DFT results

CuAu-ordered GaAlAs2 (P-4m2), -2% biaxial strain in the (001) plane
functional: PET-OMat-S (machine-learned potential)
lowest optical-branch frequency at the BZ center (negative for an imaginary mode): 79.90 cm-1

CSi3 (P3m1), +0.5% uniaxial strain along [0001]
functional: DFT (PBEsol)
electronic DOS in a window of about ±0.2 eV centered on the Fermi energy: 0.254 states/eV per atom
avg. Fermi velocity v$_F$: 5.777 10⁵ m/s
elastic strain energy: 0.384 meV per atom
stress along the uniaxial loading direction (positive for tension): 1.114 GPa

Ni, +1.6% uniaxial strain along [001], other dimensions held
functional: MACE-MPA-0 (machine-learned potential)
elastic strain energy: 2.456 meV per atom
stress along the uniaxial loading direction (positive for tension): 4.437 GPa

monoclinic SiO$_2$ (C2/c), -1.5% biaxial strain in the (001) plane
functional: PBE+D3
remark: doubtful
hole eff. mass (directional harmonic avg.): 5.162 m_e

monoclinic MgZnO$_2$ (Cm)
functional: SevenNet-0 (machine-learned potential)
ΔE vs. Pmc21 order: -2.576 meV per atom

L10 NiZn (P4/mmm), -0.5% uniaxial strain along [110]
functional: optB88-vdW
remark: without LO-TO splitting
highest-frequency Γ mode without LO–TO splitting: 257 cm-1

SnGePCl, atomically thin sheet, +1.5% biaxial strain in its plane
functional: PET-MAD-S 1.6 (machine-learned potential)
elastic strain energy: 2.100 meV per atom
average in-plane stress σ$_{2D}$ (+ tensile, − compressive): 0.900 N/m

rhombohedral In$_7$P$_6$As (R3m), +0.8% biaxial strain in the (0001) plane
functional: DFT (PBEsol)
remark: doubtful: the gap is so narrow that the bands may be inverted
hole eff. mass (directional harmonic avg.): 0.087 m_e

HfNbCr2Mo4 (P4/mmm)
functional: SevenNet-0 (machine-learned potential)
remark: without LO-TO splitting
highest-frequency Γ mode without LO–TO splitting: 206 cm-1

half-Heusler LuNiBi, -0.5% biaxial strain in the (001) plane
functional: DFT (PBEsol)
remark: without LO-TO splitting
highest-frequency Γ mode without LO–TO splitting: 186 cm-1

monoclinic MgZn$_3$O$_4$ (Pm)
functional: SevenNet-0 (machine-learned potential)
total energy with respect to the Cm configuration with 42% unlike-atom pairs: 0.250 meV per atom

YSc₄BN₆ (P3m1, #156)
functional: MACE-MPA-0 (machine-learned potential)
formation energy: -1.31 eV atom⁻¹

GeSi5 (P3m1), +2% uniaxial strain along [0001], other dimensions held
functional: TASK
theoretical band-gap energy: 1.00 eV

MgCo5F12 (Cmmm)
functional: r2SCAN meta-GGA
theoretical E$_g$ sampled on the k-grid (possibly larger than the full-zone gap, set to 0 when less than 0.1 eV): 1.80 eV

monoclinic Hf$_2$TiN$_3$ (C2/m), C2/m order
functional: rVV10
remark: doubtful: it includes the strain energy of another functional's geometry
formation energy: -1.75 eV atom⁻¹

tetragonal SrCdF$_4$ (P4/mmm), on the lattice of SrPbF4
functional: DFT (PBEsol)
lowest optical-branch frequency at the BZ center (negative for an imaginary mode): -37.97 cm-1
⟨ε$_∞$⟩: 2.537
n$_{avg}$ (long-wavelength limit, mean over directions): 1.593
linear birefringence (e-ray index minus o-ray index): -0.013

orthorhombic AuCdGa$_4$ (Pmn2$_1$)
functional: PET-OMat-S (machine-learned potential)
compression modulus: 47 GPa

orthorhombic Ga$_2$AlAs$_3$ (Imm2), +4.5% biaxial strain in the (001) plane
functional: HSE06@PBE
theoretical band-gap energy: 0.91 eV

BaPd2PAs (P4mm)
functional: DFT (PBE)
remark: without LO-TO splitting
highest-frequency Γ mode without LO–TO splitting: 272 cm-1

CrMoN2 (P3m1)
functional: MACE-MPA-0 (machine-learned potential)
modulus of rigidity (Hill average): 171.3 GPa
VRH-averaged elastic modulus E: 444.4 GPa
elastic tensor component C$_{11}$: 564.8 GPa
elastic tensor component C$_{12}$: 238.4 GPa
elastic tensor component C$_{13}$: 240.7 GPa
elastic tensor component C$_{33}$: 745.3 GPa

cubic SrTiO3 (Pm-3m)
functional: PET-OMAD-S (machine-learned potential)
mean atomic volume: 11.8 Å³ per atom
experiment: volume 11.91 Å³/atom (diffraction)

tetragonal Cs$_2$AuTlI$_6$ (P4/mmm), at 8 GPa
functional: DFT-LDA
remark: doubtful
electronic DOS in a window of about ±0.2 eV centered on the Fermi energy: 0.170 states/eV per atom

monoclinic Sn$_2$Ge$_5$Se$_7$ (C2/m), -2% uniaxial strain along [001]
functional: DFT (PBEsol)
unit-cell edge length a: 17.51 Å
b: 4.032 Å
unit-cell parameter c: 9.699 Å
theoretical density: 6.023 g cm⁻³
average nearest-neighbor distance: 2.757 Å
shortest Ge–neighbor distance in the first coordination shell: 2.710 Å

tetragonal Pb$_2$NbTiO$_6$ (P4mm)
functional: DFT (PBEsol)
mean atomic volume: 12.6 Å³ per atom

orthorhombic MgSiN$_2$ (Pna2$_1$)
functional: DFT (PBEsol)
distance from N to its farthest first-shell neighbor: 1.763 Å

rhombohedral Pb$_2$ZrTiO$_6$ (R3m), -0.5% biaxial strain in the (0001) plane
functional: r2SCAN meta-GGA
electron effective mass m*: 1.38 m_e

orthorhombic Ga$_4$P$_3$As (Amm2), +0.75% uniaxial strain along [100]
functional: DFT-LDA
theoretical direct gap E$_g$,dir: 1.246 eV

rhombohedral Al$_2$PAs (R3m), +2.4% biaxial strain in the (0001) plane
functional: PET-MAD-S 1.6 (machine-learned potential)
mean atomic volume: 22.5 Å³ per atom

trigonal Cu$_2$CdSnO$_4$ (P$\bar{3}$m1), +1.6% biaxial strain in the (11-20) plane
functional: MACE-MPA-0 (machine-learned potential)
elastic strain energy: 4.420 meV per atom
average in-plane normal stress (+ tensile, − compressive): 2.908 GPa

hexagonal Tl (P6$_3$/mmc), at 4.5 GPa
functional: SevenNet-l3i5 (machine-learned potential)
mean atomic volume: 27.5 Å³ per atom
experiment: Tl (P63/mmc) at ambient pressure: volume 28.04 Å³/atom (5 K, diffraction)

cubic CdZnGa$_4$O$_8$ (F$\bar{4}$3m), at 5 GPa
functional: DFT (PBEsol)
mean atomic volume: 10.7 Å³ per atom

beta-Sn3N4 (P63/m)
functional: PET-OMAD-S+D3(BJ) (machine-learned potential)
mean atomic volume: 16.3 Å³ per atom